Simulation summary

B₂NAs (space group Pmm2, No. 25)
functional: HSE06@PBE
theoretical bandgap: 1.4 eV

wurtzite gallium arsenide (space group P6₃mc, No. 186), +1.5% uniaxial strain along [0001], other dimensions held
functional: DFT (PBEsol)
average nearest-neighbor distance: 2.469 Å
min. As–1NN distance: 2.469 Å
longest As bond length in the first coordination shell: 2.496 Å

Zr2InN2 (space group I4/mmm), at 2 GPa
functional: DFT (PBEsol)
theoretical bandgap: 0.0 eV

lanthanum yttrium oxide (space group P3m1, No. 156), -1.5% biaxial strain in the (10-10) plane
functional: DFT (PBEsol)
E(ε) − E(0): 2.402 meV per atom
mean biaxial stress (tension positive): -1.691 GPa

ordered Ge₀.₃Si₀.₇ (space group Imm2, No. 44), -0.8% biaxial strain in the (001) plane
functional: PET-MAD-S 1.6 (machine-learned potential)
E(ε) − E(0): 1.193 meV per atom
mean biaxial stress (tension positive): -1.152 GPa

SrCdF4 (space group P4/nmm)
functional: DFT (PBEsol)
remark: without LO-TO splitting
ω_max(Γ): 386 1/cm

aluminum nitride (space group Fm3̄m, No. 225), -4.5% biaxial strain in the (110) plane
functional: RPBE
theoretical bandgap: 3.6 eV
experimental value: unstrained AlN (phase not stated): band gap 6.2 eV (extrapolated to 0 K, Varshni fit)

NaInGeS₄ (space group P6₃, No. 173), at 2 GPa
functional: DFT (PBE)
remark: doubtful
hole effective mass (harmonic mean over directions): 1.577 mₑ

ordered Mg₀.₅Cd₀.₂₅Zn₀.₂₅O (space group P4/mmm, No. 123), at 6 GPa
functional: PET-MAD-S 1.6 (machine-learned potential)
volume: 10 Å3/atom

sodium lithium oxide (NaLiO) (space group P6₃/mmc, No. 194)
functional: optB88-vdW
CBM effective mass: 0.40 mₑ

ordered In₀.₅Al₀.₅N (space group P3m1, No. 156)
functional: r2SCAN meta-GGA
formation energy per atom: -0.7 eV atom⁻¹

GaVS₂Se₂ (space group Pm, No. 6)
functional: PBE+D3(BJ)
volume: 19 Å3/atom

yttrium scandium gallium nitride (YScGaN₃) (space group P3m1, No. 156)
functional: DFT-LDA
CBM effective mass: 0.34 mₑ

Ti₄C₃N (space group Pm3̄m, No. 221)
functional: r2SCAN meta-GGA
electronic DOS in a window of about ±0.2 eV centered on the Fermi energy: 0.202 states/eV per atom
arithmetic mean of the Voigt and Reuss shear moduli: 209.2 GPa
Hill-averaged Young's modulus: 500.2 GPa
elastic modulus C11: 554.9 GPa
elastic modulus C12: 133.3 GPa
elastic modulus C44: 208.2 GPa

magnesium gallium nitride (Mg₃GaN) (space group Pm3̄m, No. 221)
functional: SevenNet-0 (machine-learned potential)
volume: 16 Å3/atom

ordered ScGa₀.₅Al₀.₅S₃ (space group R3, No. 146), -1% uniaxial strain along [0001]
functional: DFT (PBEsol)
lattice parameter along the a axis: 6.310 Å
c: 16.62 Å
density: 3.295 g cm⁻³
average nearest-neighbor distance: 2.407 Å
min. Ga–1NN distance: 2.379 Å
longest Ga bond length in the first coordination shell: 2.615 Å

GeSn₂Zn₃O₆ (space group Pmm2, No. 25), at 6 GPa
functional: PBE+D3(BJ)
lattice parameter along the a axis: 3.219 Å
b: 11.12 Å
c: 4.407 Å
density: 6.340 g cm⁻³
average nearest-neighbor distance: 1.993 Å

ordered In₀.₅Al₁.₅O₃ (space group R3, No. 146)
functional: DFT-LDA
remark: doubtful: it includes the strain energy of another functional's geometry
formation energy per atom: -3.0 eV atom⁻¹

CsCl-type MgPd (space group Pm-3m), +1% uniaxial strain along [001]
functional: AM05
remark: doubtful
Fermi velocity averaged over the Fermi surface: 6.491 10⁵ m/s

2H-tungsten ditelluride (space group P6₃/mmc, No. 194)
functional: DFT-LDA
volume: 24 Å3/atom

Ni3Fe (space group C2/m), +1% biaxial strain in the (001) plane
functional: revPBE
net spin moment: 1.2 μ_B/atom
experimental value: unstrained Ni3Fe (Cu3Au type, Pm-3m): saturation moment per atom 1.2 μB (0 K, ordered state)

cadmium manganese sulfide (CdMnS₂) (space group Cm, No. 8), -2.4% uniaxial strain along [010]
functional: mBJ
net spin moment: 0.0 μ_B/atom

ordered InSe₀.₈₇₅S₀.₁₂₅ (space group P3m1, No. 156)
functional: MACE-MPA-0+D3(BJ) (machine-learned potential)
lowest optical phonon frequency at Γ (imaginary shown as negative): 11.42 1/cm

α-titanium, at 16 GPa
functional: DFT (PBE)
volume: 15 Å3/atom
experimental value: Ti (P63/mmc) at ambient pressure: volume 17.64 Å³/atom (diffraction)

Sb₃B₅N₈ (space group P3m1, No. 156), on the lattice of Al3B5N8
functional: DFT-LDA
electronic DOS in a window of about ±0.4 eV centered on the Fermi energy: 0.113 states/eV per atom

indium vanadium oxide (InVO₃) (space group R3c, No. 161)
functional: revPBE
net spin moment: 0.4 μ_B/atom

silver selenide (space group Fm3̄m, No. 225), +2.4% biaxial strain in the (001) plane
functional: PBE+D3(BJ)
volume: 21 Å3/atom
experimental value: unstrained Ag2Se (P212121): volume 19.86 Å³/atom (290 K, diffraction)

CsAuF2 (space group R-3m)
functional: DFT (PBE)
density: 7.275 g cm⁻³
average nearest-neighbor distance: 2.692 Å
lattice parameter along the a axis: 4.114 Å
c: 17.18 Å
Au-site bond length averaged over the 6 nearest neighbours: 2.589 Å

Al₂BiPO₈ (space group P222, No. 16)
functional: HSE06@PBE
theoretical minimum vertical band gap: 3.328 eV

ordered NaCrP₀.₂₅As₀.₇₅ (space group Pmm2, No. 25), +1.6% uniaxial strain along [001]
functional: DFT (PBE)
remark: doubtful: it includes the strain energy of another functional's geometry
E(ε) − E(0): 0.501 meV per atom

cobalt trifluoride (space group R3̄c, No. 167)
functional: revPBE
net spin moment: 0.5 μ_B/atom

Sr2HfTiO6 (space group P4/mmm), -1% biaxial strain in the (001) plane
functional: DFT (PBEsol)
lattice parameter along the a axis: 5.584 Å
c: 4.039 Å
density: 6.562 g cm⁻³
average nearest-neighbor distance: 2.124 Å
min. O–1NN distance: 1.920 Å
longest O bond length in the first coordination shell: 2.028 Å